{"compound": "ordered Mg0.25Zn0.75O", "space_group": "Cmcm, No. 63", "system": "substitutional Li impurity at the Mg site (LiMg), 1 in 4", "method": "r²SCAN+D4", "theoretical widest gap near the Fermi level [eV]": 2.046, "theoretical gap between filled and empty levels [eV]": 0.000, "expt.": "Mg0.25Zn0.75O (alloy, wurtzite, P63mc): band gap 3.8 eV (film, 300 K, optical absorption)"}
{"compound": "KTlCl2", "space_group": "P4/mmm, No. 123", "system": "neutral Cl vacancy (VCl), 32-atom cell", "method": "HSE06", "theoretical widest gap near the Fermi level [eV]": 2.801, "theoretical gap between filled and empty levels [eV]": 0.000}
{"compound": "orthorhombic MgSiN2", "space_group": "Pna21", "system": "Mn substituting for Mg, 1 in 8", "method": "HSE03", "theoretical widest gap near the Fermi level [eV]": 4.355, "theoretical gap between filled and empty levels [eV]": 4.355, "net spin moment of the cell [μB]": 5, "largest spin moment on one atom [μB]": 4.222, "expt.": "undoped MgSiN2 (wurtzite-type superstructure, orthorhombic, Pna21): band gap 5.6 eV (powder, X-ray absorption and emission spectroscopy)"}
{"compound": "K2MgSnTe4", "space_group": "I-42m", "system": "Sr substituting for K, 1 in 8", "method": "HSE06", "theoretical widest gap near the Fermi level [eV]": 1.444, "theoretical gap between filled and empty levels [eV]": 0.000}